Simulation summary

- Mn₂As₃P₅ (space group #1): PBEsol (remark: doubtful: the gap is so narrow that the bands may be crossed or inverted) calculated minimum direct band gap 0.345 eV
- TaRuCo (space group #194): r2SCAN (remark: without LO-TO splitting) maximum zone-center phonon frequency (no LO-TO splitting) 270 cm⁻¹
- Mo₄S₂Se₅Te (space group #156): LDA (remark: doubtful: it includes the strain energy of another functional's geometry) heat of formation -0.47 eV per atom
- CsSiO₆I (space group #149): PBE0+SOC lowest zone-center optical phonon frequency (negative if imaginary) 52.37 cm⁻¹
- beta-MoB2 (space group R-3m), at 10 GPa: PET-MAD-S 1.6 (machine-learned potential) lowest zone-center optical phonon frequency (negative if imaginary) 192.5 cm⁻¹
- NdOs₂Al₂B (space group #123): PBEsol+SOC (remark: doubtful) magnetic moment 0.00 μ_B/atom
- CsKSbH (space group #156): PBEsol directional harmonic mean hole mass ⟨1/mh*⟩⁻¹ 1.216 m_0, elastic stiffness c11 21.79 GPa, elastic stiffness c12 7.80 GPa, elastic stiffness c13 0.42 GPa, elastic stiffness c33 12.33 GPa
- Al₂Ga₂N₂PAs (space group #42): WC V/N 15.8 Å3/atom
- BiInO3 (space group Pna21), -1.2% biaxial strain in the (001) plane: PBEsol lowest zone-center optical phonon frequency (negative if imaginary) 63.97 cm⁻¹, relative permittivity εr (electronic contribution, averaged over directions) 6.144, directionally averaged long-wavelength refractive index 2.479
- AlPt (space group #123): vdW-DF-C09 DOS within ~0.4 eV of EF 0.332 states/eV per atom
- CaGeTe₂ (space group #166): r2SCAN (remark: without LO-TO splitting) maximum zone-center phonon frequency (no LO-TO splitting) 194 cm⁻¹
- Cs₂PoBrCl₅ (space group #107): rev-vdW-DF2 calculated bandgap energy 3.02 eV
- NbWMo₂ (space group #216): LAK DOS within ~0.2 eV of EF 0.456 states/eV per atom, mean Fermi speed 7.516 10⁵ m/s
- Mg₂BeCd₃Te₆ (space group #156): LDA CBM effective mass 0.10 m_0
- SrAg₅Cd (space group #119): r2SCAN phonon resistivity ρph perpendicular to c at T = 300 K 10.76 μΩ-cm, phonon-limited resistivity along the c axis at 300 K 14.22 μΩ-cm, electron-phonon coupling parameter 0.301, mean free path of electrons at 300 K 14.60 nm
- BaMgCdSb₂ (space group #22): HSE06 highest zone-center phonon frequency of the computed cell 237.4 cm⁻¹, formation energy referenced to the I4/mmm phases of BaMg₂Sb₂ and BaCd₂Sb₂ -10.51 meV atom⁻¹
- VPt (space group #123), ε_biax = +2% in the (001) plane: PBEsol (remark: without LO-TO splitting) maximum zone-center phonon frequency (no LO-TO splitting) 220 cm⁻¹
- Zr₂AuCu (space group #65): MS-PBEl heat of formation -0.35 eV per atom
- ZrNb₃Al₂C₂ (space group #156): HSE06 (remark: doubtful: it includes the strain energy of another functional's geometry) heat of formation -0.70 eV per atom
- silicon(IV) sulfide (SiS₂) (space group #137): DD-PBE0 calculated bandgap energy 2.89 eV
- MgHg₂Zn₂Se₅ (space group #119): HISS V/N 25.7 Å3/atom
- tetragonal strontium hafnium oxide: SevenNet-l3i5 (machine-learned potential) heat of formation -3.39 eV per atom [experimental value: SrHfO3 (Pnma): formation enthalpy -1784 kJ/mol (298 K, Kubaschewski's thermochemical tables)]
- BeCdSe2 (space group P-4m2), +1% biaxial strain in the (001) plane: HSE06 calculated minimum direct band gap 2.509 eV
- Nb₄AsP₃ (space group #25), ε_biax = -3% in the (001) plane: HSE06 V/N 15.6 Å3/atom